{"compound": "AgCu2AlS4", "space_group": "I-42m", "method": "PET-OMat-S (machine-learned potential)", "min. optical phonon freq. at Γ (imag. as negative) [cm-1]": 62.94}
{"compound": "MgZn5Te2Se4", "space_group": "Cm", "method": "DFT-PBEsol", "cell volume per atom [A^3/atom]": 24.8}
{"compound": "MnFeInGa", "space_group": "Pmmm", "system": "-1% biaxial strain in the (010) plane", "method": "LAK", "electronic density of states near the Fermi level (within about 0.2 eV) [states/eV per atom]": 0.353, "average Fermi velocity [10⁵ m/s]": 6.620, "electron spin polarization in an energy window around E_F [%]": -17.27, "largest local magnetic moment (spin contribution) [μB]": 3.655}
{"compound": "Zn2Si", "space_group": "Fm-3m", "method": "DFT (LDA)", "cell volume per atom [A^3/atom]": 15.8}
{"compound": "Au2CdGeSe2Te2", "space_group": "Fmm2", "system": "on the lattice of Ag2CdGeSe2Te2", "method": "DFT-PBEsol", "electronic density of states near the Fermi level (within about 0.2 eV) [states/eV per atom]": 0.158}
{"compound": "ThSi2-type YSi2", "system": "+3% biaxial strain in the (110) plane", "method": "optB88-vdW", "cell volume per atom [A^3/atom]": 20.3, "measured": "unstrained YSi2 (P6/mmm): volume = 17.53 Å³/atom (diffraction)"}
{"compound": "HgTl2PbBr4", "space_group": "C2/m", "system": "-2.25% biaxial strain in the (010) plane", "method": "DFT-PBEsol", "remark": "without LO-TO splitting", "highest phonon wavenumber at q = 0 (without LO–TO splitting) [cm-1]": 133}
{"compound": "Ca3NBi", "space_group": "P6_3/mmc", "method": "DFT-HSE06", "min. optical phonon freq. at Γ (imag. as negative) [cm-1]": 49.68}
{"compound": "beta-YAl3", "method": "DFT-r2SCAN", "ρ_ab (phonon-limited, 300 K) [uOhm cm]": 20.63, "phonon-induced electrical resistivity in the c direction at 300 K [uOhm cm]": 16.71, "dimensionless electron–phonon coupling λ_el-ph": 0.297, "mean free path of electrons at 300 K [nm]": 10.73}
{"compound": "Mg2CdZnTe4", "space_group": "R3m", "method": "SevenNet-l3i5 (machine-learned potential)", "min. optical phonon freq. at Γ (imag. as negative) [cm-1]": 24.46}
{"compound": "wurtzite LaN", "method": "DFT-HSE06", "calculated bandgap [eV]": 2.20}
{"compound": "delafossite CuInO2", "method": "DFT-HSE06", "calculated bandgap [eV]": 1.70}